Calculated properties

| crystal | symmetry | system | theory | remark | result | observed |
|---|---|---|---|---|---|---|
| Si$_7$C | Pmm2 | constrained to the Ge$_7$C lattice | DFT (PBEsol) | without LO-TO splitting | top zone-centre optical mode 612 cm⁻¹ | - |
| KNa2PO3S | Cm | -1% biaxial strain in the (001) plane | DFT (PBEsol) | - | softest optical mode frequency at q = 0 (negative if unstable) 85.28 cm⁻¹; mean electronic dielectric constant ε$_∞$ 2.825; n$_{avg}$ (long-wavelength limit, mean over directions) 1.681 | - |
| HfGe | P6$_3$/mmc | initial structure: wurtzite | r2SCAN-L | - | computed electronic band gap 0.0 eV | HfGe (Pnma): band gap = 0 eV (metallic, no gap) |
| boron monosulfide | Fmm2 | - | DD-r2SCANH | - | computed minimum direct band gap 4.760 eV | - |
| CsNaO$_2$Cl | Cm | - | SevenNet-0 (machine-learned potential) | doubtful: it relaxed to a cell whose proportions differ from the given one's by over 8% | G$_H$ 8.67 GPa; polycrystalline Young's modulus (Hill) 22.48 GPa; Hill-averaged Poisson ratio 0.296; longitudinal sound velocity v$_l$ (polycrystalline) 3.099 km/s; polycrystalline transverse sound velocity 1.667 km/s; θ$_D$ from the mean sound velocity 192.7 K | - |
| SrGaN | P4/nmm | - | hybrid DFT (HSE06) | - | electronic DOS in a window of about ±0.2 eV centered on the Fermi energy 0.148 states/eV per atom | - |
| NaLiTeO$_4$ | I-4 | uniaxial strain ∥ [110]: +2.4% | PET-OMAD-S (machine-learned potential) | - | softest optical mode frequency at q = 0 (negative if unstable) 133.0 cm⁻¹ | - |
| LiGeNO | Pmmn | - | DFT (r2SCAN) | - | m$_e$* 0.33 m_0 | - |